Computed values

We ran r2SCAN+rVV10 on Li4Mg3Zn9In4S20 [P1] and found that its shear modulus is 24 GPa and its Young's modulus is 64 GPa.

When trigonal Ni3Pt8Zn [P-3m1] is calculated with DFT (r2SCAN), the energy of formation is -0.21 eV/atom.

We ran DFT (r2SCAN) on the (110) surface of tetragonal titanium disilicide [I4/mmm] (remark: on (110), next to Si and Ti) and found that its energy of H2's fragments side by side in r2SCAN is -0.49 eV.

When Hf6HgZn2C4Bi [P21/m] is calculated with DFT (r2SCAN), the density is 12.03 g/cm³, the energy above competing phases is 34 meV/atom, the cohesive energy is 6.04 eV/atom and the states at Fermi level is 0.28 per eV per atom.

When orthorhombic Ni5Pt2Ge [Immm] is calculated with DFT (r2SCAN), the energy of formation is -0.15 eV/atom.

We ran r2SCAN+rVV10 on the (001) surface of Ba4MnRh4Cu [P2/m] and found that its surface energy is 0.29 J/m2.

When the (10-10) surface of hexagonal Y2HfGeN2 [P63/mmc] is calculated with DFT (r2SCAN), the work function is 2.73 eV.

When CaCo2Si2 [I4/mmm] is calculated with DFT (r2SCAN), the bulk modulus is 120 GPa.

We ran DFT (r2SCAN) on triclinic Ca2PbZrSi2O10 [P-1] and found that its net moment is 0.00 μB/atom.

When tetragonal Ba3V2O7 [I4/mmm] is calculated with r2SCAN+U, the shear modulus is 61 GPa and the Young's modulus is 155 GPa.

When CaHfO3 [R-3] is calculated with DFT (r2SCAN), the density is 6.57 g/cm³, the energy above competing phases is 31 meV/atom and the cohesive energy is 7.04 eV/atom.

We ran r2SCAN+U on the (001) surface of β′-molybdenum trioxide (on: anion) and found that its adsorption energy of H on an anion is -0.96 eV.

We ran hybrid DFT (HSE06) on hexagonal MgZn2O3 [P63mc] and found that its computed band gap is 3.12 eV. As measured, MgZn2O3 (alloy, P63mc) has a band gap of 3.99 eV (film, optical transmission).

We ran DFT (r2SCAN) on the (102) surface of LaZnPO [P4/nmm] and found that its ionization energy is 3.87 eV.

When tetragonal ThHfO4 [I41/a] is calculated with DFT (r2SCAN), the energy of formation is -3.94 eV/atom.

When the (211) surface of orthorhombic ThTc4Ge2 [Pnnm] is calculated with DFT (r2SCAN), the adsorption energy of whole N2 in r2SCAN is -1.34 eV.